* WBO4 [I41/amd], temperature: 300, grain: 20: Boltzmann equation in r²SCAN+U average frequency-normalised phonon broadening at 300 K from r2SCAN+U Boltzmann transport calculations 0.64 %, off-diagonal share of the phonon thermal conductivity at 300 K in an r2SCAN+U BTE calculation 0.73 %
* Zn2PdAuO4 [P2/m]: HSE calculated smallest direct band-gap energy Eg,dir 2.00 eV, D_calc 8.03 g cm⁻³, energy relative to competing phases 93 meV atom⁻¹
* KPrSnSe3 [P3m1]: r²SCAN+rVV10 formation enthalpy -1.47 eV per atom
* Cu5Te4 [Pmm2], wavelength: 633, thickness: 10: r²SCAN red–green coordinate a* 30, CIE 1976 colour parameter b* -9, C*ab 31, solar absorptivity of a planar surface 50 %, light transmittance τv of a layer of thickness 10 nm under daylight illumination 76 %, width of the photon-energy interval showing hyperbolic behaviour 0.03 eV
* Er2HfS5 [C2/m]: r²SCAN incompressibility 46 GPa
* Fe2CrVO6 [R3]: r²SCAN+U D_calc 5.13 g cm⁻³, energy relative to competing phases 28 meV atom⁻¹
* Hf4CN3 [I4/mmm]: r²SCAN volume 11.8 A^3/atom
* Ta3Al3C [Fd-3m]: r²SCAN, at 300 K with vibrations mean atomic volume at T = 300 K (r²SCAN, lattice vibrations included) 14.56 A^3/atom
* Tb3HfS6 [Pnnm]: r²SCAN+rVV10 (remark: 4f levels left out) calculated bandgap 0.00 eV
* wurtzite InN [P63mc]: HSE calculated smallest direct band-gap energy Eg,dir 0.71 eV, D_calc 6.93 g cm⁻³, energy relative to competing phases 74 meV atom⁻¹ [observed: band gap 0.69 eV (wurtzite, 0 K), density 6.88 g/cm³ (wurtzite, 300 K)]
* K3Na4Mn12Ga4As12Te4 [P-3m1]: r²SCAN net spin moment 0.00 Bohr magnetons per atom
* alpha-MgH2, carriers: electrons: PBEsol, with HSE06's band energies acoustic-mode share of the resistance to electron transport, to the nearest 5 percent 55 %, conduction-band density-of-states mass from the HSE06 band structure 1.24 m_e
* GaO [Pbca], carriers: electrons: a model fitted to full electron-phonon transport (PBEsol, on bands fitted to HSE06's) n-type PF_max (averaged over directions, model fitted to full electron-phonon matrix elements) 4.2 μW/(cm K²)
* HgInAlTe4 [I-4], temperature: 600, bands: hse06, carriers: holes, doping: 19: perturbation theory (r²SCAN) ε∞ used in AMSET 9.0
* Li2Ge2S5 [Pmm2]: r²SCAN+D4 incompressibility 36 GPa
* Li6MgCl8 [P-42m]: r²SCAN elastic shear modulus 8 GPa, modulus of elasticity 22 GPa
* Ti3TaO8 [P-4m2]: r²SCAN, for the best-conducting or the mean polarisation lowest plasmon energy (best-conducting or mean polarization) 1.35 eV
* Sc2TcCu [Fm-3m], spin-orbit: if heavy: r²SCAN electrical resistivity due to phonon scattering at 300 K in the direction of highest conductivity (r²SCAN plus any spin-orbit coupling correction) 11.53 μΩ-cm, resistivity anisotropy ρ_max/ρ_min (r2SCAN, with any spin-orbit correction) 1.00, phonon-limited resistivity at 77 K from the Ziman formula (r2SCAN, including any spin-orbit correction) 1.58 μΩ-cm, (1/ρ)(dρ/dT) of the phonon-limited resistivity at 300 K in r2SCAN with any SOC correction 0.371 % per K, Drude relaxation time at 300 K 21.8 fs, r2SCAN plasma frequency 4.42 eV
* Ge4NbN7 [F-43m]: r²SCAN formation enthalpy -0.18 eV per atom
* SrAs [P-62m]: r²SCAN volume 31.0 A^3/atom
* Hf2ZrTi2N5 [I4/mmm], spin-orbit: if heavy: Eliashberg theory (on r²SCAN's linear response, with PBEsol's spin-orbit correction) superconducting transition temperature from isotropic Eliashberg theory 16.9 K, r2SCAN superconducting critical temperature from the anisotropic Eliashberg equations with any spin–orbit coupling (SOC) correction applied 18.4 K, electron-phonon mass enhancement parameter λ 1.15, Allen-Dynes logarithmic average frequency ωln (r2SCAN, any SOC correction included) 19.9 meV, electronic heat capacity coefficient calculated with r2SCAN, after any correction for spin-orbit interaction 20.19 mJ/(mol K²), London magnetic penetration depth of the defect-free crystal (r2SCAN plus any SOC correction) 40 nm
* K8Bi3Ta5O24 [R3m]: HSE calculated bandgap 2.28 eV
* Mg3Al2B8O [R-3m], spin-orbit: if heavy: r²SCAN electrical resistivity due to phonon scattering at 300 K in the direction of highest conductivity (r²SCAN plus any spin-orbit coupling correction) 3.58 μΩ-cm, resistivity anisotropy ρ_max/ρ_min (r2SCAN, with any spin-orbit correction) 379.81, Ziman resistivity ρe-ph at T = 77 K 0.10 μΩ-cm, (1/ρ)(dρ/dT) of the phonon-limited resistivity at 300 K in r2SCAN with any SOC correction 0.620 % per K, Drude momentum relaxation time of electrons at 300 K in r2SCAN, with any spin-orbit coupling correction included 47.3 fs, plasma frequency (r2SCAN, with any SOC correction) 4.39 eV
* SrO3 [Aea2]: Boltzmann equation in r²SCAN r2SCAN BTE coherent share of κ_lat at 300 K 11.37 %, ratio of largest to smallest principal lattice thermal conductivity at 300 K from the phonon Boltzmann equation at the r²SCAN level 1.20, lowest directional κL at 300 K (r2SCAN, phonon BTE) 2.20 W/(m·K), average frequency-normalised phonon linewidth at 300 K (Boltzmann transport, r2SCAN) 7.72 %, average lattice thermal conductivity at 300 K (r2SCAN) 2.45 W/(m·K)
* LaPt3Se4 [Pm-3n]: r²SCAN incompressibility 108 GPa
* ErWB4 [Pbam], (110) surface: r²SCAN vacuum work function 4.43 eV
* BiInSe [Pnma]: r²SCAN+rVV10 D_calc 7.27 g cm⁻³, energy relative to competing phases -17 meV atom⁻¹, crystal binding energy relative to isolated atoms 3.08 eV per atom
* Ba2CuTeO6 [P-1]: r²SCAN+U volume 14.2 A^3/atom [observed: Ba2CuTeO6 (I4/m): volume 13.50 Å³/atom (diffraction)]
* Be2SiO4 [Pmn21]: r²SCAN, at 300 K with vibrations mean atomic volume at T = 300 K (r²SCAN, lattice vibrations included) 8.86 A^3/atom [observed: Be2SiO4 (R-3): volume 8.82 Å³/atom (diffraction)]
* Ta3Ir4In2Sb3 [P-43m]: r²SCAN+rVV10 volume 20.0 A^3/atom
* B4CN2 [Imma]: r²SCAN r2SCAN resistivity of a square wire of width 8 nm at 300 K 7.7 μΩ-cm
* MnNbO4 [P-1]: r²SCAN+U volume 11.1 A^3/atom